Calculated properties

Within MACE-MPA-0 (machine-learned potential), Fe2Co3Ge (P-3m1) (remark: without LO-TO splitting) is found to have a highest zone-center phonon frequency of 255 cm⁻¹.
the Sr-Ir-Ga compound Sr₂IrGa₂ (#12) was studied in MACE-MPA-0 (machine-learned potential), where its lowest optical phonon at the zone centre (negative if imaginary) equals 47.75 cm⁻¹.
Ge1 Sb1 Zr6 (#200) (on the lattice of Nb6GeSb) was studied in OFR2, where its density of states within about 0.2 eV of the Fermi level equals 1.074 states/eV per atom.
fluorite-type AuGa₂ was studied in PBEsol, where its volume equals 18.8 Å³ per atom. Measurements on it find a volume of 18.57 Å³/atom (diffraction).